Formula  Symmetry  Case  Functional  Result  lab value
In3AlAs4  R3m  -  HSE12s  theoretical smallest direct gap 0.899 eV  -
Cd$_{4}$SeTe$_{3}$  Pm  biaxially strained by -0.5% in the (001) plane  hybrid DFT (HSE06)  theoretical smallest direct gap 1.301 eV; strain energy per atom 0.337 meV atom⁻¹; direction-averaged in-plane stress σ$_{ip}$ (positive for tension) -0.321 GPa  -
zinc-blende AlAs  F-43m  -1.5% uniaxial strain along [110]  WC  theoretical smallest direct gap 1.828 eV  unstrained AlAs (zincblende, F-43m): smallest direct gap 3.14 eV (300 K, transmission)
GaAsS4  I-4  on the lattice of AlAsS4  hybrid DFT (HSE06)  theoretical smallest direct gap 3.299 eV  -
TiSiC2  P-4m2  at 10 GPa  hybrid DFT (HSE06)  theoretical smallest direct gap 1.525 eV  -
AgCd2GaSe4  Pmn21  on the lattice of AgCd2GaS4  HISS  theoretical smallest direct gap 2.348 eV  unstrained AgCd2GaSe4 (Pmn21): band gap 1.7 eV (293 K, optical absorption edge)
CdZn3Te4  P-43m  -  mBEEF  theoretical smallest direct gap 1.459 eV  -
chalcopyrite copper indium sulfide  -  +3% equibiaxial strain in (001), other strain components zero  HSEsol  theoretical smallest direct gap 0.942 eV  unstrained CuInS2 (I-42d): band gap 1.53 eV (bulk)
InGa$_{2}$AlP$_{4}$  P3m1  fixed InGa$_{2}$AlAs$_{4}$ cell  HSEsol  theoretical smallest direct gap 1.413 eV  -
Al5C3N  P63mc  +2% biaxial strain in the (0001) plane, other dimensions held  hybrid DFT (HSE06)  theoretical smallest direct gap 2.544 eV  -
In$_{2}$Al$_{3}$P$_{5}$  R3m  fixed In$_{2}$Al$_{3}$As$_{5}$ cell  r²SCANh+SOC  theoretical smallest direct gap 2.048 eV  -
ferroelectric LiNbO3  R3c  +1% biaxial strain in the (0001) plane  DFT (PBEsol)  theoretical smallest direct gap 3.473 eV  unstrained LiNbO3 (R3c): smallest direct gap 4.3 eV (single crystal, 298 K, direct transition)
Cd4Mg2TeSSe4  C2/m  -  HISS  theoretical smallest direct gap 0.755 eV  -
SrCa$_{2}$As$_{2}$  P$\bar{3}$m1  -  hybrid DFT (HSE06)  theoretical smallest direct gap 2.369 eV; hole effective mass (harmonic mean over directions) 0.510 m_0  -
In$_{2}$Ga$_{2}$AsP$_{2}$Sb  P2  biaxially strained by +2% in the (100) plane  hybrid DFT (HSE06)  theoretical smallest direct gap 0.414 eV  -
HfSnGe$_{2}$O$_{8}$  Imm2  -  DFT (r2SCAN)  theoretical smallest direct gap 2.357 eV  -